Simulation summary

Within r2SCAN, Ti2HfS6 [R-3] (remark: without LO-TO splitting) is found to have a highest phonon wavenumber at q = 0 (without LO–TO splitting) of 353 cm⁻¹.

B2O3 [P32] was studied in r2SCAN+rVV10 (remark: without LO-TO splitting), where its highest phonon wavenumber at q = 0 (without LO–TO splitting) equals 1530 cm⁻¹.

LiKSe [P4/nmm] was studied in r2SCAN+rVV10 (remark: without LO-TO splitting), where its highest phonon wavenumber at q = 0 (without LO–TO splitting) equals 377 cm⁻¹.

Ca3In2N4 [C2/c] was studied in r2SCAN (remark: without LO-TO splitting), where its highest phonon wavenumber at q = 0 (without LO–TO splitting) equals 629 cm⁻¹.

rhombohedral TiBaO3 was studied in r2SCAN (remark: without LO-TO splitting), where its highest phonon wavenumber at q = 0 (without LO–TO splitting) equals 541 cm⁻¹. Experimentally, it has a highest zone-centre phonon of 522 cm⁻¹ (single crystal, Raman scattering).

LiSi5BO12 [P21] was studied in r2SCAN+rVV10 (remark: without LO-TO splitting), where its highest phonon wavenumber at q = 0 (without LO–TO splitting) equals 1205 cm⁻¹.

Within r2SCAN+rVV10, Rb2Na2BaP2 [R-3m] (remark: without LO-TO splitting) is found to have a highest phonon wavenumber at q = 0 (without LO–TO splitting) of 213 cm⁻¹.

Within r2SCAN+rVV10, TaMgC2O5 [C2/m] (remark: without LO-TO splitting) is found to have a highest phonon wavenumber at q = 0 (without LO–TO splitting) of 1863 cm⁻¹.

LiPbCl3 [R3c] was studied in r2SCAN (remark: without LO-TO splitting), where its highest phonon wavenumber at q = 0 (without LO–TO splitting) equals 268 cm⁻¹.

Within r2SCAN+rVV10, ThO4C [Amm2] (remark: without LO-TO splitting) is found to have a highest phonon wavenumber at q = 0 (without LO–TO splitting) of 1464 cm⁻¹.

TlAs4O6N3 [P6/mmm] was studied in r2SCAN+rVV10 (remark: without LO-TO splitting), where its highest phonon wavenumber at q = 0 (without LO–TO splitting) equals 2104 cm⁻¹.

SbSeBr [Pnma] was studied in r2SCAN+rVV10 (remark: without LO-TO splitting), where its highest phonon wavenumber at q = 0 (without LO–TO splitting) equals 222 cm⁻¹.

Within r2SCAN+rVV10, Zr(OH)2F2·5H2O [P2/c] (remark: without LO-TO splitting) is found to have a highest phonon wavenumber at q = 0 (without LO–TO splitting) of 3728 cm⁻¹.

Within r2SCAN+rVV10, Ba3AsN [P63/m] (remark: without LO-TO splitting) is found to have a highest phonon wavenumber at q = 0 (without LO–TO splitting) of 470 cm⁻¹.

Within r2SCAN, K2W2O7 [P21/c] (remark: without LO-TO splitting) is found to have a highest phonon wavenumber at q = 0 (without LO–TO splitting) of 917 cm⁻¹.

Pa3ScN6 [R-3] was studied in r2SCAN (remark: without LO-TO splitting), where its highest phonon wavenumber at q = 0 (without LO–TO splitting) equals 662 cm⁻¹.

Within HSE06, HgBaO2 [R-3m] (remark: without LO-TO splitting) is found to have a highest phonon wavenumber at q = 0 (without LO–TO splitting) of 653 cm⁻¹.

RbBF4 [I41/amd] was studied in r2SCAN+rVV10 (remark: without LO-TO splitting), where its highest phonon wavenumber at q = 0 (without LO–TO splitting) equals 1101 cm⁻¹.

Within r2SCAN, delafossite-type TaCuN2 (remark: without LO-TO splitting) is found to have a highest phonon wavenumber at q = 0 (without LO–TO splitting) of 795 cm⁻¹.

KTaO2Cl2 [P4/mmm] was studied in r2SCAN (remark: without LO-TO splitting), where its highest phonon wavenumber at q = 0 (without LO–TO splitting) equals 492 cm⁻¹.

Within r2SCAN, Lu3NaRb2F12 [P21/m] (remark: without LO-TO splitting) is found to have a highest phonon wavenumber at q = 0 (without LO–TO splitting) of 550 cm⁻¹.

Within r2SCAN+rVV10, GaCdSbS4 [I-4] (remark: without LO-TO splitting) is found to have a highest phonon wavenumber at q = 0 (without LO–TO splitting) of 353 cm⁻¹.

ZrTiO4 [Pnc2] was studied in PBEsol (remark: without LO-TO splitting), where its highest phonon wavenumber at q = 0 (without LO–TO splitting) equals 782 cm⁻¹. Measurements on ZrTiO4 (alloy, Pbcn) find a highest zone-centre phonon of 799 cm⁻¹ (Raman spectroscopy).

K3NbTe3Se [Pnma] was studied in r2SCAN+rVV10 (remark: without LO-TO splitting), where its highest phonon wavenumber at q = 0 (without LO–TO splitting) equals 327 cm⁻¹.